First-principles data

orthorhombic TaPdTe₅ in Cmcm, #63, freestanding sheet, 2-layer-thick film by HSE06+D3(BJ) -> average DOS within approximately ±0.2 eV of the Fermi level 0.239 states/eV per atom
tetragonal Fe₂PtAl₃(110) slab in P4/mmm, #123, film thickness 8.2 Å by SOGGA -> average DOS within approximately ±0.2 eV of the Fermi level 0.678 states/eV per atom, electron spin polarization in an energy window around EF -48.98 %, max. atomic spin moment ms 1.950 μB
hexagonal ZrNi₃Ge₂(101̄0) slab in P6₃/mmc, #194, film thickness 10.3 Å by DFT (LDA) -> average DOS within approximately ±0.2 eV of the Fermi level 0.757 states/eV per atom
Hf2WGa2 in P4/mbm, (100) surface, 6.9 Å film by DFT (PBEsol) -> average DOS within approximately ±0.2 eV of the Fermi level 0.817 states/eV per atom
monoclinic YHf₅N₆(010) slab in C2/m, #12, film thickness 9.6 Å by DFT (r2SCAN) -> average DOS within approximately ±0.2 eV of the Fermi level 0.426 states/eV per atom
orthorhombic Ta₅Ru₆Cu(001) slab in Immm, #71, film thickness 13.1 Å by r2SCAN+D3(BJ)+SOC (remark: doubtful) -> average DOS within approximately ±0.2 eV of the Fermi level 0.604 states/eV per atom
Ti5Cu in Cmmm by hybrid DFT (HSE06) -> average DOS within approximately ±0.2 eV of the Fermi level 0.806 states/eV per atom
PrAlGe in I41md by TM -> average DOS within approximately ±0.2 eV of the Fermi level 1.145 states/eV per atom, electron spin polarization in an energy window around EF 71.81 %, max. atomic spin moment ms 2.014 μB [measured: ordered moment = 2.29 μB (for Pr, at 1.6 K, by neutron diffraction, on a powder)]
tetragonal LaRhSb₂ in P4/nmm, #129 by hybrid DFT (HSE06) -> average DOS within approximately ±0.2 eV of the Fermi level 0.539 states/eV per atom
rhombohedral Pd₂AuSn₄(101̄1) slab in R3̄m, #166, film thickness 11.2 Å by r2SCAN+SOC -> average DOS within approximately ±0.2 eV of the Fermi level 0.309 states/eV per atom
NiAs-type CoS in P63/mmc by DFT (r2SCAN) -> average DOS within approximately ±0.2 eV of the Fermi level 0.566 states/eV per atom, mean Fermi speed 3.730 10⁵ m/s
tetragonal NbAlC(110) slab in P4/nmm, #129, film thickness 11.1 Å by r2SCAN+rVV10 -> average DOS within approximately ±0.2 eV of the Fermi level 0.437 states/eV per atom
hexagonal AuInBi(112̄0) slab in P6₃mc, #186, film thickness 9.0 Å by hybrid DFT (HSE06) -> average DOS within approximately ±0.2 eV of the Fermi level 0.268 states/eV per atom
Ge5Si3C2 in Imm2, (010) surface, 5.4 Å film by HISS -> average DOS within approximately ±0.2 eV of the Fermi level 0.177 states/eV per atom
Nb5Cr4Fe in P4/mmm, (110) surface, 6.5 Å film by HSE03 -> average DOS within approximately ±0.2 eV of the Fermi level 0.625 states/eV per atom, electron spin polarization in an energy window around EF -20.22 %, max. atomic spin moment ms 3.235 μB
Rh3NiGa2 in P4/mmm, (110) surface, 6.3 Å film by DFT (r2SCAN) -> average DOS within approximately ±0.2 eV of the Fermi level 0.511 states/eV per atom, electron spin polarization in an energy window around EF -23.51 %, max. atomic spin moment ms 1.145 μB